Simulation summary

Compound; Space group; Functional; Remark; Result; measured
K2AuCl4; P4/mmm; MACE-MPA-0 (machine-learned potential); -; "elastic constant C44 4.96 GPa; highest zone-centre vibration of the computed cell 265.9 cm⁻¹; Poisson's ratio (Hill average) 0.287; longitudinal speed of sound in a polycrystal 2.703 km/s; transverse speed of sound in a polycrystal 1.477 km/s; elastic Debye temperature 154.7 K"; -
Cd2S3SeSn2; No. 160; PET-OMAD-S (machine-learned potential); -; "elastic constant C44 31.33 GPa; Poisson's ratio (Hill average) 0.337; longitudinal speed of sound in a polycrystal 4.020 km/s; transverse speed of sound in a polycrystal 1.992 km/s; elastic Debye temperature 236.7 K"; -
CoRu2Ta; No. 123; PET-OMat-S (machine-learned potential); -; "elastic constant C44 156.4 GPa; Poisson's ratio (Hill average) 0.306; longitudinal speed of sound in a polycrystal 5.433 km/s; transverse speed of sound in a polycrystal 2.872 km/s; elastic Debye temperature 397.4 K"; -
half-Heusler AsIrTi; No. 216; r²SCAN; -; "elastic constant C44 85.67 GPa; Poisson's ratio (Hill average) 0.332; longitudinal speed of sound in a polycrystal 5.246 km/s; transverse speed of sound in a polycrystal 2.630 km/s; elastic Debye temperature 340.5 K"; -
AsGaSiTe; No. 156; SevenNet-l3i5+D3(BJ) (machine-learned potential); -; "elastic constant C44 16.69 GPa; Poisson's ratio (Hill average) 0.313"; -
Cs4SSe; No. 123; PET-OMat-S (machine-learned potential); -; "elastic constant C44 4.65 GPa; Poisson's ratio (Hill average) 0.306; longitudinal speed of sound in a polycrystal 2.380 km/s; transverse speed of sound in a polycrystal 1.257 km/s; elastic Debye temperature 114.3 K"; -
Rb4ClBr3; Pm-3m; GGA-PBEsol; -; "elastic constant C44 4.23 GPa; Poisson's ratio (Hill average) 0.285; longitudinal speed of sound in a polycrystal 2.704 km/s; transverse speed of sound in a polycrystal 1.483 km/s; elastic Debye temperature 145.2 K"; -
In2SnS; I-42d; PET-OMAD-S (machine-learned potential); -; "elastic constant C44 20.51 GPa; highest zone-centre vibration of the computed cell 225.2 cm⁻¹; Poisson's ratio (Hill average) 0.349; longitudinal speed of sound in a polycrystal 3.445 km/s; transverse speed of sound in a polycrystal 1.658 km/s; elastic Debye temperature 177.6 K"; -
CaCu2SiTe4; No. 121; HSE; doubtful: the cell is unstable against strain in DFT; "elastic constant C44 14.91 GPa; Poisson's ratio (Hill average) 0.375; longitudinal speed of sound in a polycrystal 3.434 km/s; transverse speed of sound in a polycrystal 1.536 km/s; elastic Debye temperature 166.3 K"; -
ClCs2ORb; No. 127; GGA-PBEsol; -; "elastic constant C44 7.40 GPa; highest zone-centre vibration of the computed cell 257.7 cm⁻¹; median energy of the optical transitions 7.802 eV; Poisson's ratio (Hill average) 0.342; longitudinal speed of sound in a polycrystal 2.594 km/s; transverse speed of sound in a polycrystal 1.270 km/s"; -
Ge2La2Te; No. 166; PET-OMAD-S (machine-learned potential); -; "elastic constant C44 38.16 GPa; Poisson's ratio (Hill average) 0.374; longitudinal speed of sound in a polycrystal 3.442 km/s; transverse speed of sound in a polycrystal 1.542 km/s; elastic Debye temperature 172.0 K"; -
Fe3CoPd2; P4/mmm; MACE-MPA-0 (machine-learned potential); -; "elastic constant C44 99.34 GPa; Poisson's ratio (Hill average) 0.325; longitudinal speed of sound in a polycrystal 5.225 km/s; transverse speed of sound in a polycrystal 2.663 km/s; elastic Debye temperature 375.3 K"; -
CuFe2Pd3; No. 123; SevenNet-l3i5 (machine-learned potential); -; "elastic constant C44 87.06 GPa; Poisson's ratio (Hill average) 0.376; longitudinal speed of sound in a polycrystal 5.835 km/s; transverse speed of sound in a polycrystal 2.604 km/s; elastic Debye temperature 364.0 K"; -
MgSe2Zn; No. 160; PET-OMat-S (machine-learned potential); -; "elastic constant C44 17.01 GPa; Poisson's ratio (Hill average) 0.318; longitudinal speed of sound in a polycrystal 4.337 km/s; transverse speed of sound in a polycrystal 2.241 km/s; elastic Debye temperature 254.5 K"; -
Ga2IrRu; No. 123; GGA-PBEsol; -; "elastic constant C44 105.2 GPa; Poisson's ratio (Hill average) 0.311; longitudinal speed of sound in a polycrystal 5.323 km/s; transverse speed of sound in a polycrystal 2.786 km/s; elastic Debye temperature 389.4 K"; -
MgHf2Zn; P4mm; MACE-MPA-0 (machine-learned potential); -; "elastic constant C44 61.93 GPa; Poisson's ratio (Hill average) 0.266; longitudinal speed of sound in a polycrystal 3.853 km/s; transverse speed of sound in a polycrystal 2.175 km/s; elastic Debye temperature 264.1 K"; -
V4GaC2As; P-6m2; PET-OMAD-S (machine-learned potential); -; "elastic constant C44 149.7 GPa; Poisson's ratio (Hill average) 0.246; longitudinal speed of sound in a polycrystal 7.028 km/s; transverse speed of sound in a polycrystal 4.081 km/s; elastic Debye temperature 595.8 K"; -
Cd5HgTe6; No. 156; Stillinger-Weber (force field); -; "elastic constant C44 17.17 GPa; Poisson's ratio (Hill average) 0.306; longitudinal speed of sound in a polycrystal 3.299 km/s; transverse speed of sound in a polycrystal 1.743 km/s; elastic Debye temperature 179.2 K"; -
As5In7P2; No. 160; PET-OMAD-S (machine-learned potential); -; "elastic constant C44 22.74 GPa; Poisson's ratio (Hill average) 0.293; Vickers hardness (empirical estimate) 4.015 GPa; longitudinal speed of sound in a polycrystal 4.115 km/s; transverse speed of sound in a polycrystal 2.226 km/s; elastic Debye temperature 245.3 K"; -
HfLaN2; No. 166; PET-OMAD-S (machine-learned potential); -; "elastic constant C44 107.0 GPa; Poisson's ratio (Hill average) 0.274; longitudinal speed of sound in a polycrystal 5.447 km/s; transverse speed of sound in a polycrystal 3.039 km/s; elastic Debye temperature 416.9 K"; -
CdIn2O6Sn; No. 148; PET-OMAD-S (machine-learned potential); -; "elastic constant C44 44.26 GPa; Poisson's ratio (Hill average) 0.312; longitudinal speed of sound in a polycrystal 5.518 km/s; transverse speed of sound in a polycrystal 2.884 km/s; elastic Debye temperature 404.2 K"; -
NbPd3W2; No. 123; PET-OMat-S (machine-learned potential); -; "elastic constant C44 130.3 GPa; Poisson's ratio (Hill average) 0.292; longitudinal speed of sound in a polycrystal 5.057 km/s; transverse speed of sound in a polycrystal 2.741 km/s; elastic Debye temperature 363.3 K"; -
Bi2O2Se; I4/mmm; GGA-PBEsol; -; "elastic constant C44 21.22 GPa; Poisson's ratio (Hill average) 0.319; longitudinal speed of sound in a polycrystal 3.743 km/s; transverse speed of sound in a polycrystal 1.928 km/s; elastic Debye temperature 244.1 K"; Poisson's ratio = 0.36, longitudinal speed of sound = 3541 m/s, transverse speed of sound = 1637 m/s, or 1.637 km/s
Al2PtRh; No. 139; PET-OMat-S (machine-learned potential); -; "elastic constant C44 86.70 GPa; Poisson's ratio (Hill average) 0.316; longitudinal speed of sound in a polycrystal 5.324 km/s; transverse speed of sound in a polycrystal 2.761 km/s; elastic Debye temperature 380.9 K"; -
LuSi2NbO8; I-4m2; PET-OMAD-S (machine-learned potential); -; "elastic constant C44 83.60 GPa; Poisson's ratio (Hill average) 0.308; longitudinal speed of sound in a polycrystal 7.603 km/s; transverse speed of sound in a polycrystal 4.008 km/s; elastic Debye temperature 602.4 K"; -
B2O6SrY; No. 148; MACE-MPA-0 (machine-learned potential); -; "elastic constant C44 24.74 GPa; Poisson's ratio (Hill average) 0.347; longitudinal speed of sound in a polycrystal 5.611 km/s; transverse speed of sound in a polycrystal 2.717 km/s; elastic Debye temperature 378.1 K"; -
Pd2SnTi; No. 123; PET-OMAD-S (machine-learned potential); -; "elastic constant C44 49.77 GPa; Poisson's ratio (Hill average) 0.385; longitudinal speed of sound in a polycrystal 4.433 km/s; transverse speed of sound in a polycrystal 1.919 km/s; elastic Debye temperature 252.9 K"; Pd2SnTi (I4/mmm): Debye temperature = 237 K (polycrystal, calorimetric, low-temperature specific heat)
B3Ca4N6Na; No. 229; SG4; -; "elastic constant C44 32.75 GPa; Poisson's ratio (Hill average) 0.267; longitudinal speed of sound in a polycrystal 7.571 km/s; transverse speed of sound in a polycrystal 4.268 km/s; elastic Debye temperature 596.9 K"; -
AuGaS2; R-3m; PET-OMAD-S (machine-learned potential); -; "elastic constant C44 6.39 GPa; Poisson's ratio (Hill average) 0.385"; -
InN3ScY; No. 107; PET-OMat-S (machine-learned potential); -; "elastic constant C44 110.9 GPa; Poisson's ratio (Hill average) 0.243; longitudinal speed of sound in a polycrystal 6.926 km/s; transverse speed of sound in a polycrystal 4.037 km/s; elastic Debye temperature 564.2 K"; -
Ba2AgAs; R3m; PET-OMat-S (machine-learned potential); -; "elastic constant C44 9.57 GPa; Poisson's ratio (Hill average) 0.282; longitudinal speed of sound in a polycrystal 2.663 km/s; transverse speed of sound in a polycrystal 1.467 km/s; elastic Debye temperature 140.8 K"; -
As4GeHg2Sn; No. 121; PET-MAD-S 1.6 (machine-learned potential); -; "elastic constant C44 35.60 GPa; highest zone-centre vibration of the computed cell 250.5 cm⁻¹; Poisson's ratio (Hill average) 0.319; longitudinal speed of sound in a polycrystal 3.677 km/s; transverse speed of sound in a polycrystal 1.897 km/s; elastic Debye temperature 210.9 K"; -